First-principles data

Crystal, Symmetry, Case, observed, Functional, V/N [Å³/atom]
AlGaP2, "P3m1, #156", at 0.5 GPa, -, GGA-PBE, 20.7
Ga4N3As, Pmm2, -, -, PET-OMAD-S (machine-learned potential), 13.6
Br6Rb2SnSr, "P21/c, #14", -, -, GGA-PBE, 39.3
Ag3BrCl2, "I4/mmm, #139", -, -, GGA-PBEsol, 21.1
KO3Sb, "R-3, #148", -, volume = 15.11 Å³/atom (diffraction), GGA-PBEsol, 15.5
10H-SiC, P3m1, +2% uniaxial strain along [0001], unstrained SiC (P3m1): volume = 10.34 Å³/atom (diffraction), GFN1-xTB (tight binding), 11.4
Hf2KLaO6, "I-42m, #121", under uniaxial strain of +3% in the [001] direction, -, GGA-PBE, 14.0
beta-Sn, -, -, volume = 27.05 Å³/atom (diffraction), GGA-PBE, 28.4
beta-HgS, "F-43m, #216", -, volume = 25.05 Å³/atom (diffraction), Stillinger-Weber (force field), 25.1
CrMo2N3, "Cmc21, #36", (001) in-plane biaxial strain of -1.2%, -, GGA-PBEsol, 9.1
As6Gd3Pd20, "Fm-3m, #225", -, -, PBE+U, 17.2
Pb5Se3Te2, "C2/m, #12", (001) in-plane biaxial strain of +1%, -, PET-MAD-S 1.6 (machine-learned potential), 32.1